{"compound": "PbMgSSe", "space_group": "No. 25", "method": "r2SCAN", "lattice parameter a [Å]": 4.227, "unit-cell parameter b [Å]": 4.477, "lattice parameter c [Å]": 6.429, "density [g/cm³]": 4.675, "mean nearest-neighbour distance [Å]": 2.602}
{"compound": "KNbO3", "space_group": "Amm2", "measured": "a = 3.971, b = 5.697, c = 5.72 Å (diffraction, on the paper's own axes), density = 4.64 g/cm³ (rhombic)", "method": "PBE", "lattice parameter a [Å]": 3.983, "unit-cell parameter b [Å]": 5.789, "lattice parameter c [Å]": 5.823, "density [g/cm³]": 4.452, "mean nearest-neighbour distance [Å]": 2.077, "shortest K nearest-neighbour distance [Å]": 2.762}
{"compound": "Mo3Mn3Pt2", "space_group": "P-6m2", "method": "PBEsol", "lattice parameter a [Å]": 5.437, "lattice parameter c [Å]": 4.223, "density [g/cm³]": 12.94, "mean nearest-neighbour distance [Å]": 2.567, "shortest Mo nearest-neighbour distance [Å]": 2.566, "largest Mo–ligand distance in the first coordination shell [Å]": 2.867}
{"compound": "Sc3AlN4", "space_group": "No. 47", "method": "PBEsol", "lattice parameter a [Å]": 3.088, "unit-cell parameter b [Å]": 4.417, "lattice parameter c [Å]": 6.165, "density [g/cm³]": 4.302, "mean nearest-neighbour distance [Å]": 2.155}
{"compound": "Pt2NiCuAl4", "space_group": "No. 38", "method": "PBE", "lattice parameter a [Å]": 3.087, "unit-cell parameter b [Å]": 5.979, "lattice parameter c [Å]": 11.93, "density [g/cm³]": 9.356, "mean nearest-neighbour distance [Å]": 2.575, "shortest Pt nearest-neighbour distance [Å]": 2.616}
{"compound": "PtNiGeSi", "space_group": "Pm", "system": "-1.5% biaxial strain in the (001) plane", "method": "PBE", "lattice parameter a [Å]": 5.397, "unit-cell parameter b [Å]": 3.498, "lattice parameter c [Å]": 6.097, "density [g/cm³]": 10.23, "mean nearest-neighbour distance [Å]": 2.379, "shortest Pt nearest-neighbour distance [Å]": 2.439}
{"compound": "TaCr5N6", "space_group": "No. 187", "system": "at 6 GPa", "method": "PBE", "lattice parameter a [Å]": 2.728, "lattice parameter c [Å]": 15.78, "density [g/cm³]": 8.569, "mean nearest-neighbour distance [Å]": 2.038, "shortest Cr nearest-neighbour distance [Å]": 2.024, "largest Cr–ligand distance in the first coordination shell [Å]": 2.034}
{"compound": "TiMoTe4", "space_group": "No. 187", "method": "rVV10", "lattice parameter a [Å]": 3.693, "lattice parameter c [Å]": 13.96, "density [g/cm³]": 6.590, "mean nearest-neighbour distance [Å]": 2.791, "shortest Mo nearest-neighbour distance [Å]": 2.783, "largest Mo–ligand distance in the first coordination shell [Å]": 2.783}
{"compound": "GaAlSb2", "space_group": "No. 160", "system": "-1.5% uniaxial strain along [0001]", "method": "PBEsol", "lattice parameter a [Å]": 4.358, "lattice parameter c [Å]": 20.95, "density [g/cm³]": 4.919, "mean nearest-neighbour distance [Å]": 2.641, "shortest Ga nearest-neighbour distance [Å]": 2.632, "largest Ga–ligand distance in the first coordination shell [Å]": 2.654}
{"compound": "Al2AsSb", "space_group": "No. 115", "system": "-1% uniaxial strain along [110]", "method": "PBEsol", "lattice parameter a [Å]": 4.170, "lattice parameter c [Å]": 5.938, "density [g/cm³]": 4.031, "mean nearest-neighbour distance [Å]": 2.529, "shortest Sb nearest-neighbour distance [Å]": 2.625, "largest Sb–ligand distance in the first coordination shell [Å]": 2.625}
{"compound": "HfNbTi2Si4", "space_group": "No. 47", "system": "at 10 GPa", "method": "r2SCAN", "lattice parameter a [Å]": 3.581, "unit-cell parameter b [Å]": 4.328, "lattice parameter c [Å]": 7.509, "density [g/cm³]": 6.842, "mean nearest-neighbour distance [Å]": 2.567, "shortest Si nearest-neighbour distance [Å]": 2.533}
{"compound": "HgBa2CuO4", "space_group": "No. 123", "measured": "a = 3.878, c = 9.507 Å", "method": "PBEsol", "lattice parameter a [Å]": 3.871, "lattice parameter c [Å]": 9.626, "density [g/cm³]": 6.938, "mean nearest-neighbour distance [Å]": 2.150}
{"compound": "Mn3Ir", "space_group": "No. 194", "system": "-1.5% uniaxial strain along [1-100]", "measured": "unstrained Mn3Ir (L12 (AuCu3 type), Pm-3m): density = 11070 kg/m³", "method": "PBE", "lattice parameter a [Å]": 5.116, "lattice parameter c [Å]": 4.052, "density [g/cm³]": 12.78, "mean nearest-neighbour distance [Å]": 2.449, "shortest Mn nearest-neighbour distance [Å]": 2.413, "largest Mn–ligand distance in the first coordination shell [Å]": 2.766}
{"compound": "WC-type NbN", "space_group": "P-6m2", "system": "-2.4% biaxial strain in the (0001) plane", "measured": "unstrained NbN (WC type, P-6m2): a = 2.95, c = 2.772 Å (N-deficient, NbN0.80-NbN0.90); unstrained NbN (hexagonal): density = 8.43 g/cm³", "method": "PBE", "lattice parameter a [Å]": 2.889, "lattice parameter c [Å]": 2.907, "density [g/cm³]": 8.452, "mean nearest-neighbour distance [Å]": 2.212, "shortest Nb nearest-neighbour distance [Å]": 2.212, "largest Nb–ligand distance in the first coordination shell [Å]": 2.212}
{"compound": "Ba3Mn4Ge16", "space_group": "I4/mmm", "method": "PBE", "lattice parameter a [Å]": 6.699, "lattice parameter c [Å]": 21.63}
{"compound": "YNi2B2C", "space_group": "No. 139", "measured": "a = 3.53, c = 10.57 Å (body-centered tetragonal, single crystal, x-ray diffraction)", "method": "PBE", "lattice parameter a [Å]": 3.546, "lattice parameter c [Å]": 10.40, "density [g/cm³]": 6.093, "mean nearest-neighbour distance [Å]": 1.861, "shortest Y nearest-neighbour distance [Å]": 2.507, "largest Y–ligand distance in the first coordination shell [Å]": 2.507}